Compound  Space group  Case  measured  Functional  Remark  Real part of the refractive index  Double refraction
ReO3-type ScF3  -  geometry optimized at the r²SCAN-D4 level  refractive index = 1.401 (at 589 nm)  DFT-r2SCAN  of the electrons alone, at long wavelengths  1.46  0.000
La2MgTiO6  P21/c  -  -  DFT (LDA)  of the electrons alone, at long wavelengths  2.30  0.0327
triclinic Ag2Mo2O7  -  -  -  DFT-HSE06  it relaxed far from the starting structure; of the electrons alone, at long wavelengths  2.05  0.166
w-AlN  -  -  refractive index = 2.15 (at 413.3 nm)  PBE+D3  of the electrons alone, at long wavelengths  2.12  0.0523
Be2(BO3)(OH)  Pbca  -  refractive index = 1.59 (hambergite, at 589 nm, mean refractive index), size of the birefringence = 0.072 (hambergite, single crystal, at 589 nm)  DFT-r2SCAN  of the electrons alone, at long wavelengths  1.59  0.0736
MgNb2O6  Pbcn  -  -  HSEsol  of the electrons alone, at long wavelengths  2.08  0.170
Sr3Cr2O8  R-3m  structure from r2SCAN with a Hubbard U correction  -  DFT-HSE06  on the structure from r²SCAN+U, of the electrons alone, at long wavelengths  1.92  0.0143
alpha-Cr2O3  -  -  refractive index = 2.5 (eskolaite, approximate value)  RPBE  of the electrons alone, at long wavelengths  3.04  0.118
NdAlO3  R-3c  -  -  HSEsol  of the electrons alone, at long wavelengths  2.02  0.0264
KTP-type TlTiO(PO4)  -  -  -  revPBE+D3  D3 may have made this false; of the electrons alone, at long wavelengths  2.11  0.0764
rock-salt AgCl  Fm-3m  -  refractive index = 2.071 (at 589.3 nm)  PBE0  of the electrons alone, at long wavelengths  2.02  0.000
wurtzite GaN  P63mc  on the r2SCAN structure  refractive index = 2.33  r²SCAN with independent particles and HSE06's gap, at 589 nm  -  2.29  0.0300
paraelectric SbSI  Pnma  after r2SCAN+rVV10 structural relaxation  SbSI (phase not stated): refractive index = 2.7 (single crystal, least principal value, typical value)  DFT-HSE06  on the structure from r²SCAN+rVV10, of the electrons alone, at long wavelengths  2.95  0.938
α-SnS  Pnma  -  SnS (Pnma): refractive index = 3.6 (single crystal, doped, infrared reflectivity)  r²SCANh  of the electrons alone, at long wavelengths  3.21  0.215
antiferroelectric orthorhombic PbHfO3  -  -  -  PBE0  of the electrons alone, at long wavelengths  2.27  0.0364
Sr(NO3)2  Pa-3  -  refractive index = 1.586 (single crystal, at 589 nm)  DFT-HSE06  of the electrons alone, at long wavelengths  1.53  0.000
BaTm2CuO5  Pnma  -  -  RPBE  of the electrons alone, at long wavelengths  2.48  0.500
diamond cubic Si  Fd-3m  -  refractive index = 3.42 (at 4000 nm)  DFT-r2SCAN  of the electrons alone, at long wavelengths  3.42  0.000
beryllonite (NaBePO4)  -  -  refractive index = 1.558 (beryllonite, at 589 nm, monoclinic mineral), size of the birefringence = 0.009 (beryllonite, single crystal, at 589 nm)  revPBE+D3  of the electrons alone, at long wavelengths  1.59  0.0118
Bi12GeO20  I23  -  refractive index = 2.54 (single crystal, at 660 nm)  DFT-HSE06  of the electrons alone, at long wavelengths  2.29  0.000
rocksalt LiF  -  geometry: r2SCAN  refractive index = 1.392 (at 632.8 nm)  r²SCAN with independent particles and HSE06's gap, at 589 nm  -  1.39  0.000
spinel ZnGa2O4  -  -  refractive index = 1.936 (spinel, single crystal, at 800 nm, ellipsometry)  r²SCAN+D3  of the electrons alone, at long wavelengths  1.96  0.000
6H-B phase of Ba3NiSb2O9  -  structure from r2SCAN with a Hubbard U correction  -  PBEsol+U  on the structure from r²SCAN+U, of the electrons alone, at long wavelengths  2.19  0.0507
rocksalt LiCl  -  -  refractive index = 1.662 (at 589.3 nm, immersion method)  B3LYP  of the electrons alone, at long wavelengths  1.66  0.000
scheelite-type PbWO4  -  -  refractive index = 2.16 (tetragonal), size of the birefringence = 0.08 (stolzite, at 589 nm)  PBE+U  of the electrons alone, at long wavelengths  2.17  0.0627
cubic In2O3  -  -  refractive index = 1.95 (at 1250 nm)  DFT-PBEsol  of the electrons alone, at long wavelengths  2.22  0.000
NdScO3  Pnma  -  NdScO3 (Pnma): refractive index = 2.15 (film, ellipsometry at 400 nm)  DFT-HSE06  of the electrons alone, at long wavelengths  2.06  0.0489
rocksalt PbSe  -  -  refractive index = 4.59 (298 K, wavelengths above 3 um)  r²SCAN+D3  of the electrons alone, at long wavelengths  4.19  0.000
antifluorite Mg2Ge  -  geometry optimized at the r²SCAN-D4 level  refractive index = 3.73  DFT-r2SCAN  of the electrons alone, at long wavelengths  3.59  0.000
zincochromite (ZnCr2O4)  -  structure from r2SCAN with a Hubbard U correction  -  r²SCAN+U with independent particles and HSE06's gap, at long wavelengths  -  2.07  0.00480
rutile-type ZnF2  -  -  refractive index = 1.497 (rutile, single crystal)  revPBE  of the electrons alone, at long wavelengths  1.59  0.0366
Mg3(BO3)2  Pnnm  -  refractive index = 1.6748 (kotoite, single crystal, at 589 nm, greatest principal value, artificial crystal, prism)  PBE+D3  of the electrons alone, at long wavelengths  1.70  0.0224